SrMn2F6 [P-31m], neutral F interstitial, 27-atom cell
functional: RS-DDH
remark: doubtful: the k-mesh, or the interpolation on it, may be too coarse
theoretical largest gap near EF: 4.986 eV
theoretical gap between the highest occupied and lowest unoccupied levels: 1.604 eV

Cd₃Zn₂S₂Se₃ [Cm, no. 8]
functional: HSE06
theoretical largest gap near EF: 1.617 eV
theoretical gap between the highest occupied and lowest unoccupied levels: 1.617 eV

Sr₃Sn₂O₇ [Cmcm, no. 63]
functional: TASK
theoretical largest gap near EF: 3.976 eV
theoretical gap between the highest occupied and lowest unoccupied levels: 3.976 eV

KH$_{2}$N [P2$_{1}$2$_{1}$2], rubidium incorporated on the potassium sublattice, 1 in 16
functional: AM05
theoretical largest gap near EF: 2.360 eV
theoretical gap between the highest occupied and lowest unoccupied levels: 2.360 eV

wolframite InNbO₄, Cd substituting for Nb (Cd_Nb), 1 in 4
functional: DD-r2SCANH
theoretical largest gap near EF: 2.436 eV
theoretical gap between the highest occupied and lowest unoccupied levels: 1.202 eV
total magnetization of the cell: 3 Bohr magnetons
max. atomic spin moment ms: 0.879 Bohr magnetons

orthorhombic perovskite YInO₃, Ti substituting for In (Ti_In), 1 in 8
functional: HSE06
theoretical largest gap near EF: 2.786 eV
theoretical gap between the highest occupied and lowest unoccupied levels: 1.766 eV
total magnetization of the cell: 1 Bohr magnetons
max. atomic spin moment ms: 0.744 Bohr magnetons
measured: undoped YInO3 (P63cm): band gap = 3.8 eV (powder, diffuse reflectance edge)

In3Al5P8 [R3m], neutral Al interstitial, 48-atom cell
functional: HSE06
theoretical largest gap near EF: 0.853 eV
theoretical gap between the highest occupied and lowest unoccupied levels: 0.000 eV

Cd₂Zn₄SeTe₅ [P3m1, no. 156]
functional: SCAN0
theoretical largest gap near EF: 2.057 eV
theoretical gap between the highest occupied and lowest unoccupied levels: 2.057 eV